Computed values

With r2SCAN meta-GGA, we obtain for K2PbClF6 (space group Fm-3m) a volume of 21 Å³ per atom.

Calculations on F6LiMg2Na (space group Amm2) (at p = 10 GPa) with PET-OMat-S+D3(BJ) (machine-learned potential) yield a volume of 9 Å³ per atom.

With MACE-MPA-0 (machine-learned potential), we obtain for Co6NbTa (space group P4/mmm) (under biaxial strain of -1.6% in the (001) plane) a volume of 12 Å³ per atom.

Calculations on B2CrTi2 (space group P4/mbm) with DFT (PBE) yield a volume of 11 Å³ per atom.

Calculations on O5Ta2 (space group I4/mmm) with PET-OMAD-S (machine-learned potential) yield a volume of 19 Å³ per atom. Measurements on O5Ta2 (Pmmm) find a volume of 12.73 Å³/atom (diffraction).

With PBEsol+D3(BJ), we obtain for IPb2Sb (space group P3m1) a volume of 38 Å³ per atom.

Calculations on MgAlCH (space group P4/mmm) (ε_[110] = -0.75%, uniaxial) with RPBE yield a volume of 10 Å³ per atom.

Calculations on ZnTe (space group F-43m) with PBE+D3 yield a volume of 29 Å³ per atom. As measured, it has a volume of 28.22 Å³/atom (diffraction).

With PET-OMat-S (machine-learned potential), we obtain for BaHf2O6Sr (space group P4/mmm) a volume of 14 Å³ per atom.

Calculations on Cu3Rh (space group Cmmm) (under biaxial strain of +1.5% in the (001) plane) with DFT (PBEsol) yield a volume of 12 Å³ per atom.

Calculations on GeSb2Se2Te2 (space group I-4m2) with PET-MAD-S 1.6 (machine-learned potential) yield a volume of 30 Å³ per atom.

Calculations on Bi2PbSn (space group R3m) with PBE+D3(BJ) yield a volume of 33 Å³ per atom.

With PET-OMat-S (machine-learned potential), we obtain for GaB3P4 (space group Amm2) (Imm2 order) a volume of 14 Å³ per atom.

With vdW-DF-C09, we obtain for H2Li2Pd (space group I4/mmm) a volume of 10 Å³ per atom.

With DFT (PBE), we obtain for O2SnZn (space group Pm) (at p = 8 GPa) a volume of 14 Å³ per atom.

With rev-vdW-DF2, we obtain for Mo3S8Ta (space group Imm2) a volume of 18 Å³ per atom.

Calculations on AgCu3Zr2 (space group P3m1) with optB86b-vdW yield a volume of 16 Å³ per atom.

With MS2, we obtain for tetragonal O3W (space group P4/nmm) a volume of 14 Å³ per atom. In experiments on O3W (P4/nmm), the volume is 13.83 Å³/atom (diffraction).

Calculations on CuSn4 (space group Ccce) (+3% biaxial strain in the (010) plane) with r2SCAN meta-GGA yield a volume of 24 Å³ per atom.

With MACE-MPA-0 (machine-learned potential), we obtain for GeSi3 (space group P-4m2) a volume of 21 Å³ per atom.

With DFT (PBEsol), we obtain for NbPS4 (space group I-4) (under biaxial strain of -1% in the (001) plane) a volume of 24 Å³ per atom.

With r²SCAN+D3(BJ)-ATM, we obtain for K3TaO8 (space group I-42m) (-0.75% biaxial strain in the (001) plane) a volume of 15 Å³ per atom.

With PBE+D3(BJ), we obtain for BiSbTe3 (space group R-3m) (ε_[1-100] = +1.5%, uniaxial) a volume of 33 Å³ per atom.

Calculations on Bi2LaLi3 (space group P-3m1) (under biaxial strain of +2% in the (0001) plane) with PET-OMat-S (machine-learned potential) yield a volume of 25 Å³ per atom. When unstrained Bi2LaLi3 (P-3m1) is measured, the volume is 24.06 Å³/atom (200 K, diffraction).